| Crystal | experiment | Method | Total magnetic moment per atom [μ_B/atom] |
|---|---|---|---|
| L12 PtFe3 | Fe0.75Pt0.25 (alloy, Fm-3m): saturation moment per atom = 2.2 μB (magnetization) | r2SCAN | 2.28 |